Formula, Symmetry, System, Functional, Remark, Result, experiment
intermetallic Mo₂Co₃Ag, "P6̄m2, hexagonal", -, AM05, -, net magnetization 0.3 Bohr magnetons per atom, -
W2SnS3Se3, Cm, -0.8% biaxial strain in the (001) plane, PET-OMat-S+D3(BJ) (machine-learned potential), -, lowest Γ-point phonon frequency excluding acoustic modes (imaginary reported as negative) 59.28 cm-1, -
ZnIn₂SnAs₄ (zinc indium tin arsenide), "I4̄2m, tetragonal", with the lattice vectors of ZnIn₂SnP₄, HISS+SOC, -, calculated band gap 1.3 eV, -
ZnIn2S2Se2, P1, at 8 GPa, PBEsol, -, V/N 21 Å^3/atom, -
Rb₄Al₃GaSi₂Ge₂, "Imm2, orthorhombic", -, evGW@r²SCAN, -, calculated band gap 0.4 eV, -
Cd₅STe₄, "R3m, rhombohedral", "+1.6% [11̄00] uniaxial strain, lateral dimensions fixed", HSE06, without LO-TO splitting, highest-frequency Γ mode without LO–TO splitting 265 cm-1, -
Cs₂Mg₂SnTe₄ (cesium magnesium tin telluride), "C2/m, monoclinic", -, HSE06, -, calculated band gap 1.7 eV, -
NiWF6, R-3, -, rev-vdW-DF2, doubtful: it includes the strain energy of another functional's geometry, ΔEf -2.2 eV per atom, -
YAgSeS, "P3m1, trigonal", 1/1 superlattice, LDA, -, ε∞ (isotropic average) 7.948; orientationally averaged refractive index in the long-wavelength limit 2.819; extraordinary minus ordinary refractive index -0.013, -
KGaGeSeS₃, "P1, triclinic", -, PBEsol, -, "speed of sound (longitudinal, polycrystalline) 3.424 km s⁻¹; isotropic aggregate VS 1.935 km s⁻¹; θD from the mean sound velocity 215.1 K", -
CuSiAsO, "R3m, rhombohedral", -, PBEsol, without LO-TO splitting, highest-frequency Γ mode without LO–TO splitting 881 cm-1, -
AgCu₂PS₄, "Pmn2₁, orthorhombic", -, PBEsol+D3, -, calculated lowest direct band-gap energy E_dir 1.599 eV, -
FePTe, "P2₁/c, monoclinic", -, HSE06, -, calculated band gap 1.9 eV, -
CdHgS₂ (cadmium mercury sulfide), "I4̄2d, tetragonal", -, revTPSS, -, calculated band gap 0.4 eV, -
Sn7C, Cm, -, r2SCAN, without LO-TO splitting, highest-frequency Γ mode without LO–TO splitting 488 cm-1, -
iridium (Ir), "Cmcm, orthorhombic", -, optB86b-vdW, -, V/N 14 Å^3/atom, Ir (Fm-3m): volume 14.15 Å³/atom (diffraction)